Calculated properties

PBE+D3(BJ) run on Hf4Se4Te3S [No. 156] finished: energy of formation = -1.2 eV per atom
DFT (PBEsol) run on TaNb2N3 [No. 187], neutral N-site vacancy (V_N) (next to 6 Nb), periodic cell with 24 atoms finished: density of states within about 0.4 eV of the Fermi level = 0.300 states/eV per atom
DFT (PBEsol) run on PtNiCu2 [No. 12], (010)-oriented surface, film 5.3 angstroms in thickness finished: surface energy = 2.3 J/m²
r2SCAN meta-GGA run on antiferrodistortive strontium titanium trioxide, (100)-oriented surface, film 11.0 angstroms in thickness finished: ionization potential = 6.5 eV [lab value: SrTiO3 (cubic perovskite, Pm-3m): ionisation energy = 7.5 eV ((001) face, photoelectron spectroscopy)]
DFT (PBEsol) run on Fe2CoPd [No. 123], (110)-oriented surface, film 5.7 angstroms in thickness finished: mean distance to the nearest neighbour = 2.440 Å, distance between the film's outermost nuclei = 3.876 Å, shortest distance between two atoms = 2.352 Å
DFT-LDA run on zirconium titanate [No. 7], (010)-oriented surface, film 9.8 angstroms in thickness finished: ionization potential = 7.9 eV
r2SCAN meta-GGA run on In3GaPSb3 [No. 25], neutral Sb-site vacancy (V_Sb) (site 1 of 3), relative to the pure elements, supercell of 32 atoms (remark: doubtful: it includes the strain energy of another functional's geometry) finished: defect formation energy = 2.3 eV
PET-MAD-S 1.6 (machine-learned potential) run on TiHfCN [No. 160], substitutional P on the C site (P_C), 1 out of 7 finished: substitution energy = 1.3 eV